Simulation summary

Ca1 Ge1 S4 Tl2 (space group I-42m) | GGA-PBEsol | calculated minimum vertical band gap: 0.758 eV
lead hafnate (PbHfO3) (space group Ima2) | HSE | calculated minimum vertical band gap: 3.681 eV [experiment: PbHfO3 (perovskite, Pbam): band gap 3.4 eV (optical measurement)]
Ag2SiS3 (space group Cc), at 8 GPa | BEEF-vdW | calculated minimum vertical band gap: 2.098 eV
YSc2AlN4 (space group R-3m), at 3 GPa | LDA (remark: doubtful: the gap is so narrow that the bands may be crossed or inverted) | calculated minimum vertical band gap: 1.120 eV
Al1 Ga3 In2 N6 (space group P3m1) | r²SCAN | calculated minimum vertical band gap: 1.070 eV
Al2BN2P (space group Imm2), on the lattice of Ga2BN2P | r²SCAN | calculated minimum vertical band gap: 1.889 eV
Ba2SrSb2 (space group P-3m1) | vdW-DF-cx | calculated minimum vertical band gap: 0.681 eV
Ag1 Ga1 Te4 Zn2 (space group I-42m) | evGW0@PBEsol | calculated minimum vertical band gap: 1.617 eV